crystal, symmetry, system, method, atomic volume [Å³/atom], measured
cubic AsB, "F4̄3m, No. 216", at 6 GPa, DFT-PBE, 13, AsB (F-43m) at ambient pressure: volume 13.63 Å³/atom (diffraction)
breithauptite (NiSb), P63/mmc, -, DFT-PBE, 18, volume 17.22 Å³/atom (diffraction)
Al₆TiW, "P4/mmm, No. 123", -, SevenNet-l3i5 (machine-learned potential), 15, -
face-centered cubic Al, -, +1% uniaxial deformation along [110], DFT-PBEsol, 16, unstrained Al (Fm-3m): volume 16.60 Å³/atom (diffraction)
CNNaS, "R3m, No. 160", -, DFT (r2SCAN), 19, CNNaS (Pnma): volume 19.36 Å³/atom (diffraction)
hexagonal diamond Si, -, -, modified Tersoff (force field), 20, "Si (Fd-3m): volume 20.02 Å³/atom (298 K, diffraction)"
TiVCN, P3m1, -, DFT-PBE, 9, -
GaN₄ScY₂, "R3̄m, No. 166", -, PET-OMat-S (machine-learned potential), 13, -
Cu₃Ga₂InO₆, "C2/m, No. 12", -, WC, 12, -
LuSe₄V, "I4₁/amd, No. 141", -, DFT-PBEsol, 26, -
wurtzite MgO, -, -, revPBE, 12, MgO (Fm-3m): volume 9.44 Å³/atom (diffraction)
α-LiAlO2, R-3m, -3% uniaxial strain along [0001], PET-OMat-S (machine-learned potential), 8, unstrained LiAlO2 (P41212): volume 10.52 Å³/atom (diffraction)
tetragonal LaC2, I4/mmm, at 4 GPa, PET-OMat-S (machine-learned potential), 16, LaC2 (I4/mmm) at ambient pressure: volume 16.95 Å³/atom (diffraction)
O3-NaCoO2, R-3m, -, DFT (LDA), 9, -
CuAu-I AlAs₂Ga, -, +0.8% uniaxial deformation along [001], GFN1-xTB (tight binding), 23, -
Al₆La, "Pm3̄m, No. 221", -, MACE-MPA-0 (machine-learned potential), 31, -